Calculated properties

Formula	Symmetry	Case	experiment	Method	Remark	Result
AlCuRu2	P4/mmm	-	-	r²SCAN	-	density of states N(E) averaged over approximately EF ± 0.2 eV 0.766 states/eV per atom; average Fermi velocity 3.971 10⁵ m/s; shear modulus (VRH average) 111.6 GPa; polycrystalline Young's modulus (Hill) 288.5 GPa; C11 428.6 GPa; C12 75.36 GPa
GeInN2Zr4	P-6m2	-	-	WC	-	density of states N(E) averaged over approximately EF ± 0.2 eV 0.422 states/eV per atom
BNb2Ru6	Fm-3m	-	-	WC	-	density of states N(E) averaged over approximately EF ± 0.2 eV 0.695 states/eV per atom
CGaHfNb	P63mc	-	-	HISS	-	density of states N(E) averaged over approximately EF ± 0.2 eV 0.218 states/eV per atom
CNbS2Ta	C2/m	-	-	HISS	-	density of states N(E) averaged over approximately EF ± 0.2 eV 0.226 states/eV per atom
CoSi2Zr2	C2/m	uniaxial strain ∥ [010]: -0.8%	-	optB86b-vdW	-	density of states N(E) averaged over approximately EF ± 0.2 eV 0.719 states/eV per atom
L12 GeMn3	Pm-3m	uniaxial strain ∥ [001]: +1.2%	unstrained GeMn3 (Pm-3m): ordered moment = 0.87 μB (powder, for Mn, saturation magnetisation per Mn)	WC	-	density of states N(E) averaged over approximately EF ± 0.2 eV 1.167 states/eV per atom; average Fermi velocity 1.361 10⁵ m/s; spin polarization ratio near the Fermi energy -53.93 %; maximum atom-resolved spin moment 2.342 μB
Ti2NbSi2	P4/mbm	-	-	WC	-	density of states N(E) averaged over approximately EF ± 0.2 eV 0.472 states/eV per atom
Al4CuTi5	P4/mmm	-	-	SCAN	-	density of states N(E) averaged over approximately EF ± 0.2 eV 0.757 states/eV per atom
Ag2Al6Cu	P-3m1	-	-	r²SCAN	-	density of states N(E) averaged over approximately EF ± 0.2 eV 0.260 states/eV per atom
CuMoTi2	Fm-3m	-	-	LAK	-	density of states N(E) averaged over approximately EF ± 0.2 eV 0.794 states/eV per atom; average Fermi velocity 3.492 10⁵ m/s
B20-type manganese monogermanide	-	-	ordered moment = 1.81 μB (for Mn, in a model of a helix of constant moment, at 1.8 K, by neutron diffraction, on a powder)	MS1	-	density of states N(E) averaged over approximately EF ± 0.2 eV 0.532 states/eV per atom; spin polarization ratio near the Fermi energy -12.61 %; maximum atom-resolved spin moment 2.650 μB
NbRuIrCo	Pmmm	+1.6% biaxial strain in the (001) plane	-	HSE	-	density of states N(E) averaged over approximately EF ± 0.2 eV 0.475 states/eV per atom; average Fermi velocity 5.834 10⁵ m/s; strain energy per atom 11.22 meV per atom; average in-plane stress (tensile positive) 8.074 GPa
AuCu4Sc	F-43m	-	-	HSE	-	density of states N(E) averaged over approximately EF ± 0.2 eV 0.421 states/eV per atom
BaFeLa2	R3m	-	-	LAK	-	density of states N(E) averaged over approximately EF ± 0.2 eV 1.008 states/eV per atom; average Fermi velocity 2.599 10⁵ m/s
La2RuGaSb	P4/mmm	-	-	r2SCAN+rVV10	-	density of states N(E) averaged over approximately EF ± 0.2 eV 0.407 states/eV per atom
NiCuAl	Imm2	-	-	GGA-PBEsol	-	density of states N(E) averaged over approximately EF ± 0.2 eV 0.457 states/eV per atom; average Fermi velocity 6.267 10⁵ m/s; shear modulus (VRH average) 56.03 GPa; polycrystalline Young's modulus (Hill) 151.2 GPa; Drude ħω_p (rms average over x, y and z) 6.929 eV; orientation-averaged ρλ product 7.096 10⁻¹⁶ Ω m²
F6FeHf	R-3m	-	-	r²SCAN	doubtful: two programs disagree under PBEsol	density of states N(E) averaged over approximately EF ± 0.2 eV 0.661 states/eV per atom
Ta2ZrMoC4	Pmmm	-	-	DFT-LDA	-	density of states N(E) averaged over approximately EF ± 0.2 eV 0.361 states/eV per atom
Co2Ge2La	I4/mmm	using the LaAu2Ge2 cell parameters	-	mBEEF	-	density of states N(E) averaged over approximately EF ± 0.2 eV 0.571 states/eV per atom; spin polarization ratio near the Fermi energy -11.37 %; maximum atom-resolved spin moment 1.562 μB
AgRuTi4	P4/mmm	-	-	HSE	-	density of states N(E) averaged over approximately EF ± 0.2 eV 0.402 states/eV per atom; shear modulus (VRH average) 81.05 GPa; polycrystalline Young's modulus (Hill) 204.2 GPa; C11 300.9 GPa; C12 61.97 GPa; C13 95.29 GPa
AsGa5N2Sb2	Cm	-	-	GGA-PBEsol	-	density of states N(E) averaged over approximately EF ± 0.2 eV 0.088 states/eV per atom; shear modulus (VRH average) 42.15 GPa; polycrystalline Young's modulus (Hill) 107.5 GPa; Hill-averaged Poisson ratio 0.275; longitudinal sound speed in the polycrystalline material 4.751 km s⁻¹; transverse acoustic velocity vT in polycrystalline form 2.647 km s⁻¹
Zr2Al	I4/mcm	+3% uniaxial strain along [100]	-	DFT-LDA	-	density of states N(E) averaged over approximately EF ± 0.2 eV 1.208 states/eV per atom
B2 CoAl	Pm-3m	-	-	mBEEF	-	density of states N(E) averaged over approximately EF ± 0.2 eV 0.379 states/eV per atom; average Fermi velocity 2.813 10⁵ m/s